Simulation summary

[AM05] ceria (ceric oxide): computed least direct gap = 2.04 eV [lab value: smallest direct gap 3.27 eV (cubic fluorite, powder, UV-vis absorption)]
[r²SCAN+D3] uranium trisilicide (Pm3̄m, #221): lattice constant a = 4.000 Å [lab value: a = 4.04 Å (Cu3Au type)]
[B3LYP] La₃Si₂ (P4/mbm, #127): net magnetic moment = 0.00 μB per atom
[CAM-B3LYP] normal spinel zinc iron oxide, r2SCAN+U relaxed structure: computed band gap = 5.93 eV [lab value: optical gap 1.9 eV (spinel, bulk)]
[B3LYP] ScAg₂ (I4/mmm, #139): formation energy = -0.33 eV per atom
[r²SCANh] cadmium dichloride (R3̄m, #166): computed band gap = 5.01 eV [lab value: band gap 6.4 eV (single crystal, near-normal-incidence reflectance)]
[DFT-r2SCAN] wolframite-type indium orthoniobate: volume = 12.1 Å³ per atom [lab value: volume 11.96 Å³/atom (diffraction)]
[BEEF-vdW] ferroelectric sodium nitrite: elastic constant C33 = 58.9 GPa, elastic constant C44 = 13.3 GPa, elastic constant C66 = 9.7 GPa
[BEEF-vdW] tantalum(IV) chloride (C2/m, #12): volume = 27.5 Å³ per atom [lab value: volume 24.57 Å³/atom (diffraction)]
[RPBE] Zn2SiO4 (R-3): lattice constant a = 14.272 Å, lattice constant c = 9.506 Å [lab value: a = 13.96, c = 9.34 Å (willemite)]
[PBEsol, Reuss's bound at 300 K, on the crystal relaxed again in that] CaZn2 (Imma): bulk modulus = 47 GPa
[BEEF-vdW] Cs₂Sb (Pnma, #62): computed band gap = 0.18 eV
[DFT-PBEsol] lutetium nickel borocarbide (I4/mmm, #139): formation energy = -0.54 eV per atom
[r²SCAN, corrected for spin-orbit coupling] tetragonal lead tungsten oxide: computed least direct gap = 3.53 eV [lab value: band gap 3.9 eV (scheelite)]
[LAK] Hf₃Si₂ (P4/mbm, #127): lattice constant a = 7.043 Å, lattice constant c = 3.708 Å [lab value: a = 7, c = 3.671 Å (U3Si2 type)]
[DFT-HSE06] A15 Mo₃Ga: volume = 14.8 Å³ per atom [lab value: volume 15.06 Å³/atom (65 K, diffraction)]